DFT results

Within HSE06+BSE, monoclinic InNbO₄ (+2% isotropic strain within the (001) plane) is found to have a binding energy of the lowest Q = 0 exciton of 0.466 eV, an optical gap (lowest bright exciton) of 4.403 eV and a BSE refractive index at 589 nm of 2.314.
Within AM05, CaBiSe2F in P4/nmm (remark: doubtful: it includes the strain energy of another functional's geometry) is found to have an E_form of -1.8 eV per atom.
Within LAK, tetragonal Pb₅S₂SeTe₂ in I4mm (+2.4% isotropic strain within the (110) plane) (remark: doubtful) is found to have a directionally averaged hole effective mass (harmonic mean) of 0.410 m0.
Within OFR2, tetragonal HfTiZr₂Ta₄Ge₄ in P4mm (uniaxially strained by +1% along [100]) is found to have a N(E) within ~0.4 eV of EF of 0.530 states/eV per atom.
trigonal InCu₅ in P-3m1 (lattice parameters set to AgCu₅ values) was studied in TM, where its N(E) within ~0.2 eV of EF equals 0.278 states/eV per atom.
Within SevenNet-0 (machine-learned potential), rhombohedral Mg₄RhCd₂Ag in R-3m is found to have a cell volume per atom of 19 Å³ per atom.
orthorhombic HfTe₅ in Cmcm (ε = -4.5% along [100], all other strain components zero) was studied in HSE06+D3(BJ), where its calculated Eg equals 0.0 eV. In experiments on unstrained HfTe5 (Cmcm), the band gap is 0.03 eV (single crystal, Arrhenius fit of resistivity).
Within mBEEF, HfZrPt12In2 in I4/mmm (+3% biaxial strain in the (110) plane) is found to have a calculated Eg of 0.0 eV.
stibivanite (Sb₂VO₅) in C2/c (FM) was studied in PBEsol, where its E_form equals -1.7 eV per atom.
Within HSE06, tetragonal Mn₂Ga₅ in P4/mbm (-4.5% isotropic strain within the (001) plane) is found to have a N(E) within ~0.4 eV of EF of 0.297 states/eV per atom, a DOS spin polarization near EF of -14.52 % and a largest on-site spin moment of 3.447 Bohr magnetons. Experimentally, unstrained Mn2Ga5 (P4/mbm) has an ordered moment of 1.777 μB (for Mn, neutron diffraction).
monoclinic CdMnTe₂ in Cm ((001) biaxial strain, ε∥ = +2%, ε⊥ = 0) was studied in r2SCAN, where its directionally averaged hole effective mass (harmonic mean) equals 0.368 m0, its largest on-site spin moment equals 4.414 Bohr magnetons, its strain energy equals 7.372 meV per atom and its avg. in-plane stress (+ = tension) equals 1.714 GPa.
Within r2SCAN, In2Sb2B3N7 in Imm2 is found to have a cell volume per atom of 11 Å³ per atom.
Within MACE-MPA-0 (machine-learned potential), tetragonal DyPtSb in I-4m2 (uniaxially strained by +1% along [001]) is found to have a cell volume per atom of 24 Å³ per atom.
Within PET-OMat-S (machine-learned potential), tetragonal Hf₂ReRh in P4/mmm (lattice parameters set to Hf₂MnRh values) is found to have a VRH shear modulus G of 100.6 GPa, a Young's modulus (Voigt–Reuss–Hill average) of 265.5 GPa, an elastic stiffness c11 of 385.3 GPa, an elastic stiffness c12 of 197.2 GPa, an elastic stiffness c13 of 163.6 GPa and an elastic stiffness c33 of 387.2 GPa.
rhombohedral CdAl₄P₄Se in R3m was studied in r2SCAN, where its electron effective mass equals 0.35 m0.
trigonal Ag₃In₂ in P-3m1 was studied in TM, where its calculated Eg equals 0.0 eV.
ZrNb5C4 in P3m1 was studied in HSE06, where its cell volume per atom equals 14 Å³ per atom.
Within r2SCAN, hexagonal LaNiAl in P-62m is found to have a cell volume per atom of 20 Å³ per atom.
orthorhombic Sc₂GeSe in Fmmm was studied in PBEsol, where its cell volume per atom equals 20 Å³ per atom.
Within PET-OMat-S (machine-learned potential), monoclinic Cr₃Hf₂Ta₃C₈ in P2/m (ε = +4.5% along [001], all other strain components zero) is found to have a strain energy of 26.41 meV per atom and a uniaxial stress (+ tensile, − compressive) of 17.30 GPa.
orthorhombic C₄H₁₆Cl₆N₂Pt in Immm (ε = -2.4% along [100], all other strain components zero) was studied in HSE06+D3(BJ), where its calculated lowest direct band-gap energy E_dir equals 3.518 eV.
Within r2SCAN, Al3NP2 in P3m1 (on the lattice of Ga3NP2) is found to have a calculated lowest direct band-gap energy E_dir of 0.620 eV.
tetragonal CaCrIrGe₂ in I-4m2 was studied in SevenNet-l3i5 (machine-learned potential), where its VRH shear modulus G equals 35.85 GPa, its Young's modulus (Voigt–Reuss–Hill average) equals 94.78 GPa, its elastic stiffness c11 equals 128.6 GPa, its elastic stiffness c12 equals 57.87 GPa, its elastic stiffness c13 equals 70.71 GPa and its elastic stiffness c33 equals 147.6 GPa.
monoclinic V₂TaC₂ in C2/c was studied in BEEF-vdW, where its E_form equals -0.5 eV per atom.
orthorhombic Mg₃Zn₂Se₂Te₃ in Imm2 was studied in r2SCAN, where its cell volume per atom equals 29 Å³ per atom.
Within r²SCAN+D4, CS2 in Pna21 (at 1.5 GPa) is found to have a calculated Eg of 2.9 eV.
Within r²SCAN+D3(BJ), monoclinic C₈H₇SbO₂ in P2₁ (remark: doubtful) is found to have a directionally averaged hole effective mass (harmonic mean) of 4.247 m0.
Within LDA, trigonal ordered Si₀.₂₅Ge₀.₇₅ in P3m1 (+1.5% isotropic strain within the (0001) plane) is found to have a strain energy of 5.735 meV per atom and an avg. in-plane stress (+ = tension) of 2.776 GPa.
Within PBEsol, orthorhombic Cu₃BiO₆ in Cmmm is found to have a cell volume per atom of 11 Å³ per atom.
trigonal La₂Au₆Tl in P-3m1 (lattice parameters set to La₂Au₆Al values) was studied in PBEsol, where its bulk modulus K equals 133 GPa.
rhombohedral Ru₂CoNi₂Al₃ in R3m (uniaxially strained by +1% along [1-100]) was studied in HSEsol, where its calculated Eg equals 0.0 eV.
Within WC, tetragonal V₃Ru₂ in P4/mmm (-2% isotropic strain within the (110) plane) is found to have a N(E) within ~0.2 eV of EF of 1.090 states/eV per atom.